Computed values

Calculations on N1 Ti1 Zr2 [#194] with r2SCAN yield a volume of 16.8 Å³ per atom.

Calculations on α-MoB2 [#191] with PBE yield a volume of 8.8 Å³ per atom. Experimentally, MoB2 (P6/mmm) has a volume of 8.14 Å³/atom (diffraction).

With r2SCAN, we obtain for B2 ScAg a volume of 19.9 Å³ per atom. Measurements on it find a volume of 19.86 Å³/atom (diffraction).

Calculations on Li1 P1 Zn1 [#216] with PBEsol yield a volume of 15.2 Å³ per atom. Experiment gives Li1 P1 Zn1 (F-43m) a volume of 16.08 Å³/atom (diffraction).

With PBEsol, we obtain for lime (CaO) (at 20 GPa) a volume of 11.9 Å³ per atom. Experiment gives CaO (Fm-3m) at ambient pressure a volume of 13.92 Å³/atom (298 K, diffraction).

With PET-OMat-S (machine-learned potential), we obtain for Al1 Nb1 Rh1 Ru1 [#99] a volume of 14.9 Å³ per atom.

Calculations on ordered AlP0.5Sb0.5 [#115] (at 2 GPa) with PBE+D3 yield a volume of 24.1 Å³ per atom.

With r2SCAN, we obtain for K3AuO [Pm-3m] (at 4.5 GPa) a volume of 24.7 Å³ per atom. In the lab, K3AuO (Pm-3m) at ambient pressure shows a volume of 28.78 Å³/atom (diffraction).

Calculations on Pb1 Se2 Sn1 [#123] with PET-OMAD-S (machine-learned potential) yield a volume of 27.4 Å³ per atom.

Calculations on W [Im-3m] with PET-OMAD-S (machine-learned potential) yield a volume of 15.7 Å³ per atom. Experiment gives W (Im-3m) a volume of 15.85 Å³/atom (298 K, diffraction).

Calculations on C1 Ta1 V1 [#156] with PET-MAD-S 1.6 (machine-learned potential) yield a volume of 12.4 Å³ per atom.

Calculations on Li2Sn [P63/mmc] with PBE yield a volume of 18.8 Å³ per atom.

With PBE, we obtain for Si1 Sr1 [#63] a volume of 27.8 Å³ per atom. Experimentally, it has a volume of 27.64 Å³/atom (diffraction).

With SevenNet-l3i5 (machine-learned potential), we obtain for N1 Ta1 [#189] (at 9 GPa) a volume of 11.2 Å³ per atom. Measurements on N1 Ta1 (P-62m) at ambient pressure find a volume of 11.34 Å³/atom (diffraction).

Calculations on fluorite-type PtAl2 (at 4.5 GPa) with AM05 yield a volume of 16.7 Å³ per atom. When PtAl2 (Fm-3m) at ambient pressure is measured, the volume is 17.20 Å³/atom (diffraction).

Calculations on Ba2InSbO6 [Fm-3m] with PBEsol yield a volume of 14.2 Å³ per atom.

With PBEsol, we obtain for cubic ZnS (at 2.5 GPa) a volume of 18.6 Å³ per atom. Experiment gives ZnS (F-43m) at ambient pressure a volume of 19.78 Å³/atom (diffraction).

With PET-OMat-S (machine-learned potential), we obtain for SnCu2Sb [P-6m2] a volume of 19.5 Å³ per atom.

Calculations on antifluorite Rb2Se [#225] with rSCAN yield a volume of 43.4 Å³ per atom. As measured, it has a volume of 42.97 Å³/atom (diffraction).

Calculations on Al1 Au1 Sc1 [#186] with r2SCAN yield a volume of 18.4 Å³ per atom.

With PET-OMAD-S (machine-learned potential), we obtain for L12 LaPd3 [Pm-3m] (-3.6% biaxial strain in the (001) plane) a volume of 17.1 Å³ per atom. As measured, unstrained LaPd3 (Pm-3m) has a volume of 18.98 Å³/atom (diffraction).

Calculations on RhO2 [P42/mnm] with r2SCAN yield a volume of 10.4 Å³ per atom.

With rSCAN, we obtain for alpha-LiAlO2 [R-3m] (at 1.5 GPa) a volume of 7.9 Å³ per atom. In experiments on LiAlO2 (P41212) at ambient pressure, the volume is 10.52 Å³/atom (diffraction).

Calculations on TaSi [Pm-3m] with r2SCAN yield a volume of 15.4 Å³ per atom.